SevenNet-0 (machine-learned potential) predicts that RbNiFeAs₂ (I4̄m2, no. 119) has a formation energy of -0.4 eV/atom.
HSE06 hybrid DFT gives GeSiO₄ (C222₁, no. 20) a calculated band gap of 6.0 eV.
rev-vdW-DF2 gives AgIn(1 0 0) surface (C2/m, no. 12) (14.4 Å film) (remark: doubtful: it includes the strain energy of another functional's geometry) a surface energy of 0.6 J/m2.
r2SCAN meta-GGA gives a (1 1 0)-oriented surface of tetrataenite (NiFe) (14.0 Å film) a density of states within about 0.2 eV of the Fermi level of 0.651 states/eV per atom, a spin polarisation near the Fermi level of -70.03 % and a largest spin moment on one atom of 3.157 μB.
PET-OMat-S+D3(BJ) (machine-learned potential) gives a sheet of BiSbSeTe2 (R3m) (2 layers) a cleavage energy of 0.4 J/m2.
DFT (PBE) predicts that F_O (next to 3 Mn) in Mn₃BiO₈ (R3̄m, no. 166) (1 in 16) (remark: doubtful: the moment doesn't fit the electron count, so bands are partly filled on this k-mesh) has a calculated gap between filled and empty levels of 0.000 eV.
DFT (PBE) predicts that Si substituting for P in CuAu-ordered Ga2PAs (P-4m2) (under +1% of biaxial strain in the (001) plane, 12.5% Si) has a calculated widest gap near the Fermi level of 0.630 eV and a calculated gap between filled and empty levels of 0.000 eV. Experimentally, undoped Ga2PAs (alloy, F-43m) has a band gap of 2.0 eV (300 K).
DFT-LDA predicts that B_Si (site 2 of 3) in Sn₂Si₃Ge₅ (Cm, no. 8) (1 in 9) has a calculated gap between filled and empty levels of 0.000 eV.
DFT (PBE) gives Li₃SbTe₄ (P4̄3m, no. 215) a lattice constant a of 6.829 Å.
DFT (PBE) predicts that P substituting for O (next to 3 Cd and 3 Mg) in Mg2CdO3 (P-3m1) (1 in 12) has a substitution energy of 6.1 eV.
HSE06 hybrid DFT gives ZnSnN2 (P3m1) a calculated band gap of 0.0 eV.
CHGNet 0.3.0 (machine-learned potential) gives LuYO₃ (P3m1, no. 156) a volume of 13 Å³/atom.
DFT (PBE) gives HfTiO₄(1 0 0) surface (I4̄m2, no. 119) (7.8 Å film) a mean distance to the nearest neighbour of 1.911 Å, a distance between the film's outermost nuclei of 6.600 Å and a shortest distance between two atoms of 1.769 Å.
r2SCAN+D3(BJ)-ATM gives Mg₂Zn₂SnSiO₈ (Imm2, no. 44) a volume of 10 Å³/atom.
DFT-LDA predicts that a sheet of HfZrSe2Te2 (P2/m) (2 layers) has a density of states within about 0.2 eV of the Fermi level of 0.148 states/eV per atom.
PBE+D3(BJ) predicts that the (0001) surface of ilmenite-type ZnSnO3 (R-3) (9.5 Å film) has a surface energy of 0.7 J/m2.
DFT (PBEsol) gives PdNiGe₂(1 0 0) surface (Pmn2₁, no. 31) (3.5 Å film) a mean distance to the nearest neighbour of 2.441 Å, a distance between the film's outermost nuclei of 2.692 Å and a shortest distance between two atoms of 2.441 Å.
DFT (PBE) predicts that RuRh (P4/mmm, no. 123) has a volume of 14 Å³/atom.
HSE06 hybrid DFT predicts that a (110)-oriented film of InP (about 8 Å thick) has a calculated band gap of 1.9 eV.
DFT (PBE) predicts that Sc₄AlInN₆ (Cmmm, no. 65) has a lattice constant a of 4.498 Å, a lattice constant b of 13.46 Å, a lattice constant c of 4.491 Å, a density of 4.955 g/cm³, a mean distance to the nearest neighbour of 2.177 Å and a shortest distance between two atoms of 2.106 Å.
r2SCAN meta-GGA gives GeBiSbTe4 (R3m) (remark: doubtful) a mean electron effective mass of 0.25 m_e.
DFT-LDA predicts that MgZnO₂(101̄0) surface (R3̄m, no. 166) (4.4 Å film) has an electron affinity of 3.7 eV.
r2SCAN+rVV10 gives a sheet of H2MnO2 a largest spin moment on one atom of 4.560 μB.
DFT-LDA predicts that an isolated sheet of α-TiCl₃ (2 layers) has a density of states within about 0.2 eV of the Fermi level of 0.684 states/eV per atom, a spin polarisation near the Fermi level of 96.22 % and a largest spin moment on one atom of 0.845 μB.